Calculated properties

CaSn2Se3 (space group Immm)
functional: PBEsol
remark: without LO-TO splitting
highest zone-center phonon frequency: 186 cm-1

Hf3Pt2 (space group P-3m1)
functional: AM05
volume: 20 Å³/atom

K3NbS4 (space group I-43m)
functional: DD-r2SCANH+SOC
calculated smallest direct gap: 4.142 eV

CsF6HgNa (space group P3m1)
functional: PBEsol
calculated band gap: 0.0 eV

Hf2Te (space group I4/mmm)
functional: HSE06
calculated band gap: 0.0 eV

zirconium(IV) nitride (space group R-3m)
functional: PBEsol
remark: doubtful
static dielectric constant: 61
experiment: Zr3N4 (amorphous): static permittivity = 36 (film, grown by atomic layer deposition)

Ge2O7SrZr (space group C2)
functional: HSE06+BSE
refractive index at 589 nm with excitons: 1.968

GaAlBN3 (space group Imm2)
functional: PBEsol
formation energy: -0.8 eV/atom

zinc-blende CdTe (space group F-43m), +2% biaxial strain in the (110) plane
functional: r²SCAN
volume: 36 Å³/atom
experiment: unstrained CdTe (F-43m): volume = 34.01 Å³/atom (diffraction)

As4CdWZn2 (space group I-42m)
functional: r²SCAN
density: 6.287 g/cm³
mean distance to the nearest neighbour: 2.445 Å
lattice constant a: 5.841 Å
lattice constant c: 11.25 Å
mean distance from the Cd site to its 4 nearest neighbours: 2.672 Å

GeHfPdSi (space group Pmn2_1)
functional: PBEsol
volume: 17 Å³/atom

silver iodide (space group Cmme)
functional: r2SCAN+D3(BJ)
volume: 35 Å³/atom
experiment: AgI (P6mm): volume = 34.45 Å³/atom (diffraction)

AuMgZn2 (space group P4/mmm)
functional: vdW-DF-cx
lowest optical phonon at the zone centre (negative if imaginary): 109.4 cm⁻¹

AgCd2GaS3Se (space group Cm)
functional: HISS
calculated band gap: 2.4 eV

MoAl (space group Pmma)
functional: LDA
density of states within about 0.2 eV of the Fermi level: 0.562 states/eV per atom
mean Fermi velocity: 5.179 10⁵ m/s

aluminum (space group Fm-3m), uniaxial strain ∥ [111]: -2.4%
functional: PBEsol
resistivity times mean free path, ρλ (in the basal plane): 4.817 10⁻¹⁶ Ω m²
resistivity times mean free path, ρλ (along c): 5.245 10⁻¹⁶ Ω m²